DFT results

- WTa3O8 (Pmmm), -0.8% uniaxial strain along [100]: LAK calculated band gap 0.00 eV
- benitoite (BaTiSi3O9): HSEsol calculated band gap 4.77 eV
- orthorhombic MgPbZr2S6 (Pmm2, No. 25), (100) plane strained biaxially by +1%: GLLB-SC (remark: doubtful: the cells may differ in a second way, such as a distortion that only some of them made, so their differences needn't come from the stated change) calculated band gap 2.71 eV
- monoclinic ordered CdSe0.75Te0.25 (Cm, No. 8): LAK calculated band gap 0.94 eV
- monoclinic ordered Ga1.5Al0.5O3 (Cm, No. 8), (001) plane strained biaxially by +1.6%: PBEsol calculated band gap 2.53 eV; vs measured: Ga1.5Al0.5O3 (alloy, monoclinic beta, C2/m): band gap = 5.15 eV (film, XPS energy loss onset)
- Ga2S2Se (P-3m1), at 0.5 GPa: rVV10 calculated band gap 0.00 eV
- cubic AlAg (Pm-3m, No. 221): optB88-vdW calculated band gap 0.00 eV
- tetragonal ordered Ca3AsCl1.5Br1.5 (P-4m2, No. 115): PBE0 calculated band gap 3.26 eV
- MoSnS4 (P2/m): HSE06 calculated band gap 0.00 eV
- ScInN2 (R-3m), +1.5% biaxial strain in the (0001) plane, other dimensions held: AM05 calculated band gap 1.85 eV
- cubic Bi2O3 (Fd-3m, No. 227): GLLB-SC calculated band gap 5.00 eV; vs measured: Bi2O3 (α, monoclinic, P21/c): band gap = 2.85 eV
- orthorhombic ordered Ba0.5Sr0.5HfO3 (Amm2, No. 38): PBE0@PBE calculated band gap 6.20 eV
- GaTe, free-standing 2D crystal, +1.5% in-plane biaxial strain: PBE+D4 calculated band gap 1.41 eV
- hexagonal ordered Ge1.5Si1.5N4 (P-6, No. 174): PBE calculated band gap 2.96 eV
- RbAlO2 (Fd-3m), +0.8% biaxial strain in the (001) plane: RPBE calculated band gap 3.40 eV
- orthorhombic TiTa2Si6 (C222, No. 21), uniaxial strain ∥ [010]: -3%: r²SCAN calculated band gap 0.00 eV
- 1T-HfS2 (P-3m1, No. 164), -3.6% biaxial (0001) strain at constant perpendicular cell length: GW (G₀W₀@PBE) calculated band gap 1.33 eV; vs measured: unstrained HfS2 (P-3m1): band gap = 2.0 eV (indirect)
- Au3TaS2Te2 (Cmm2), -1.6% biaxial strain in the (010) plane: HSE06@PBE calculated band gap 1.40 eV
- Bi2Se3, free-standing 2D crystal: HSEsol calculated band gap 1.37 eV
- orthorhombic ScB5P6 (Amm2, No. 38), lattice parameters set to AlB5P6 values: optB88-vdW (remark: doubtful: so small a gap may close between the k-points) calculated band gap 0.04 eV
- cubic YPt3B (Pm-3m, No. 221): PBE calculated band gap 0.00 eV
- cubic ordered Ba0.5Sr0.5TiO3 (Fm-3m, No. 225), +1.5% [111] uniaxial strain, lateral dimensions fixed: PBE calculated band gap 1.77 eV; vs measured: Ba0.5Sr0.5TiO3 (alloy, Pm-3m): optical gap = 3.2 eV (film, spin-coated at 8000 rpm on Si, annealed at 850 C, Tauc plot from reflectance)
- CdMgSSe (P3m1): HSE06@PBE calculated band gap 2.33 eV
- tetragonal BaTiO3 (P4mm), +3% biaxial strain in the (100) plane, other dimensions held: GW (G₀W₀@LDA) calculated band gap 3.39 eV; vs measured: unstrained BaTiO3 (perovskite, P4mm): band gap = 3.3 eV (approximate)
- orthorhombic NiAl2 (Immm, No. 71), (001) plane strained biaxially by -2.4%: PBEsol calculated band gap 0.00 eV
- ZnAl2O4 spinel (Fd-3m), +2.4% biaxial strain in the (001) plane: LDA calculated band gap 4.00 eV
- tetragonal ordered Hf0.5Zr0.5Se2 (I41/a, No. 88): PBE0@PBE calculated band gap 2.26 eV
- monoclinic Mo3Fe3AlGe (Pm, No. 6), +2.4% biaxial (010) strain at constant perpendicular cell length: SCAN calculated band gap 0.00 eV
- rutile GeO2: HSE06@PBE calculated band gap 2.96 eV; vs measured: band gap = 4.68 eV (rutile)
- tetragonal SrC2 (I4/mmm, No. 139), lattice parameters set to CaC2 values: HSE06@PBE calculated band gap 2.27 eV
- tetragonal Mg2Co3Cu3C2 (P-4m2, No. 115): r²SCAN calculated band gap 0.00 eV
- Sr2TiN2Br2 (I4/mmm), at 5 GPa: HSE06 calculated band gap 1.08 eV